Formula & Symmetry & Case & Method & Result & experiment \\
\hline
rutile (TiO$_2$) & - & - & r2SCAN & theoretical density 4.230 g/cm3; avg. NN distance r$_{NN}$ 1.952 Å; lattice constant a 4.602 Å; c 2.961 Å; ⟨d$_{NN}$⟩ (Ti site, 6-fold coordination) 1.962 Å & density = 4.25 g/cm³ (rutile, from X-ray cell), a = 4.584, c = 2.953 Å (rutile) \\
TiMoSe$_2$S$_2$ & P$\bar{6}$m2 & - & PBE+D3(BJ) & theoretical density 5.335 g/cm3; avg. NN distance r$_{NN}$ 2.475 Å; lattice constant a 3.273 Å; c 12.27 Å; ⟨d$_{NN}$⟩ (Ti site, 6-fold coordination) 2.521 Å & - \\
SnGeCS & R3m & - & PBEsol & theoretical density 5.125 g/cm3; avg. NN distance r$_{NN}$ 2.191 Å; lattice constant a 4.034 Å; c 16.24 Å; ⟨d$_{NN}$⟩ (S site, 4-fold coordination) 2.433 Å & - \\
ReMoSSe$_3$ & P3m1 & - & PBE+D3(BJ) & theoretical density 8.197 g/cm3; avg. NN distance r$_{NN}$ 2.485 Å; lattice constant a 3.202 Å; c 12.57 Å; ⟨d$_{NN}$⟩ (Re site, 6-fold coordination) 2.529 Å & - \\
half-Heusler LuPtBi & - & - & PBEsol & theoretical density 13.57 g/cm3; avg. NN distance r$_{NN}$ 2.844 Å; lattice constant a 6.569 Å; ⟨d$_{NN}$⟩ (Lu site, 4-fold coordination) 2.844 Å & a = 6.58 Å (half-Heusler (MgAgAs type), single crystal, X-ray diffraction) \\
rock-salt SnSe & Fm-3m & - & r2SCAN & theoretical density 6.032 g/cm3; avg. NN distance r$_{NN}$ 3.008 Å; lattice constant a 6.015 Å; ⟨d$_{NN}$⟩ (Sn site, 6-fold coordination) 3.008 Å & a = 6.02 Å (cF8); SnSe (orthorhombic, Pnma): density = 6.18 g/cm³ \\
Ni2Cu3 & R-3m & - & PBEsol & theoretical density 9.379 g/cm3; avg. NN distance r$_{NN}$ 2.467 Å; lattice constant a 2.485 Å; c 30.60 Å; ⟨d$_{NN}$⟩ (Ni site, 12-fold coordination) 2.474 Å & - \\
WSn$_2$Se$_6$ & C2/m & - & rev-vdW-DF2 & theoretical density 6.699 g/cm3; avg. NN distance r$_{NN}$ 2.617 Å; lattice constant a 13.37 Å; unit-cell edge length b 3.703 Å; c 9.103 Å; ∠(a, c) of the conventional cell 99.96 deg & - \\
TlZnLaMoO$_6$ & F$\bar{4}$3m & - & PBE & theoretical density 7.671 g/cm3; avg. NN distance r$_{NN}$ 2.126 Å; lattice constant a 8.042 Å; ⟨d$_{NN}$⟩ (Zn site, 6-fold coordination) 2.095 Å & - \\
Mo2MnFe & P4/mmm & - & PBEsol & theoretical density 9.665 g/cm3; avg. NN distance r$_{NN}$ 2.566 Å; lattice constant a 2.980 Å; c 5.854 Å; ⟨d$_{NN}$⟩ (Mo site, 8-fold coordination) 2.566 Å & - \\
PdSi & Fm$\bar{3}$m & under 1.5 GPa & PBEsol & theoretical density 7.237 g/cm3; avg. NN distance r$_{NN}$ 2.490 Å; shortest interatomic distance involving Pd 2.490 Å & PdSi (MnP type, Pnma) at ambient pressure: density = 7.62 g/cm³ (X-ray density) \\
LaScO3 & P-3m1 & - & PBEsol & theoretical density 5.730 g/cm3; avg. NN distance r$_{NN}$ 2.215 Å; lattice constant a 3.680 Å; c 11.46 Å; ⟨d$_{NN}$⟩ (Sc site, 4-fold coordination) 2.135 Å & LaScO3 (perovskite, Pnma): density = 5.786 g/cm³ (from unit-cell volume) \\
Au$_3$Br$_2$I & I4/mmm & - & PBEsol & theoretical density 10.36 g/cm3; avg. NN distance r$_{NN}$ 2.750 Å; lattice constant a 4.078 Å; c 16.91 Å; ⟨d$_{NN}$⟩ (Au site, 6-fold coordination) 2.863 Å & - \\
TaNb3N4 & C2 & C2 order with 44% unlike pairs & PBEsol & theoretical density 10.05 g/cm3; avg. NN distance r$_{NN}$ 2.208 Å; lattice constant a 10.49 Å; unit-cell edge length b 5.079 Å; c 6.428 Å; ∠(a, c) of the conventional cell 95.91 deg & - \\
cubic K$_2$PtI$_6$ & - & - & PBE & theoretical density 4.631 g/cm3; avg. NN distance r$_{NN}$ 3.002 Å; lattice constant a 11.41 Å; average first-shell bond length around the I site 2.706 Å & density = 5.18 g/cm³ (cubic, printed as specific gravity) \\
ordered Ti$_{0.5}$Zr$_{0.5}$Si & Pmc2$_1$ & - & PBE & theoretical density 4.927 g/cm3; avg. NN distance r$_{NN}$ 2.549 Å; lattice constant a 3.728 Å; unit-cell edge length b 5.182 Å; c 6.813 Å; ⟨d$_{NN}$⟩ (Ti site, 7-fold coordination) 2.715 Å & - \\
rock-salt NbC & - & - & PBEsol & theoretical density 7.919 g/cm3; avg. NN distance r$_{NN}$ 2.224 Å; lattice constant a 4.448 Å; ⟨d$_{NN}$⟩ (Nb site, 6-fold coordination) 2.224 Å & density = 7.85 g/cm³ (face-centred cubic), a = 4.47 Å (fcc, 298 K) \\
thortveitite-type Y$_2$Si$_2$O$_7$ & - & - & PBEsol & theoretical density 4.030 g/cm3; avg. NN distance r$_{NN}$ 1.746 Å; lattice constant a 6.854 Å; unit-cell edge length b 8.966 Å; c 4.740 Å; ∠(a, c) of the conventional cell 101.8 deg & density = 4.05 g/cm³ (keiviite, monoclinic, thortveitite group), a = 6.873, b = 8.97, c = 4.718 Å (298 K, on the paper's own axes) \\
Sc4InBN6 & Cm & - & PBEsol & theoretical density 4.782 g/cm3; avg. NN distance r$_{NN}$ 1.963 Å; lattice constant a 10.86 Å; unit-cell edge length b 3.097 Å; c 9.033 Å; ∠(a, c) of the conventional cell 117.1 deg & - \\
InAlN2 & R3m & - & PBE & theoretical density 5.322 g/cm3; avg. NN distance r$_{NN}$ 1.965 Å; lattice constant a 3.330 Å; c 16.55 Å; ⟨d$_{NN}$⟩ (In site, 4-fold coordination) 2.139 Å & - \\
AlB$_3$As$_4$ & P$\bar{6}$m2 & - & PBE+D3(BJ) & theoretical density 3.817 g/cm3; avg. NN distance r$_{NN}$ 2.073 Å; lattice constant a 3.591 Å; ⟨d$_{NN}$⟩ (As site, 3-fold coordination) 2.073 Å & - \\
hexagonal Gd2O3 & P-3m1 & - & PBEsol & theoretical density 8.692 g/cm3; avg. NN distance r$_{NN}$ 2.297 Å; lattice constant a 3.702 Å; c 5.835 Å; ⟨d$_{NN}$⟩ (Gd site, 7-fold coordination) 2.392 Å & Gd2O3 (cubic D5_3, Ia-3): density = 7.407 g/cm³ \\
AgIn4 & C2/m & - & PBEsol & theoretical density 8.068 g/cm3; avg. NN distance r$_{NN}$ 3.057 Å; lattice constant a 5.586 Å; unit-cell edge length b 3.262 Å; c 12.84 Å; ∠(a, c) of the conventional cell 93.92 deg & - \\
PtSi & Pmmn & - & PBEsol & theoretical density 12.93 g/cm3; avg. NN distance r$_{NN}$ 2.423 Å; lattice constant a 3.391 Å; unit-cell edge length b 3.416 Å; c 4.948 Å; shortest interatomic distance involving Pt 2.423 Å & PtSi (MnP type, Pnma): density = 12.394 g/cm³ (X-ray density) \\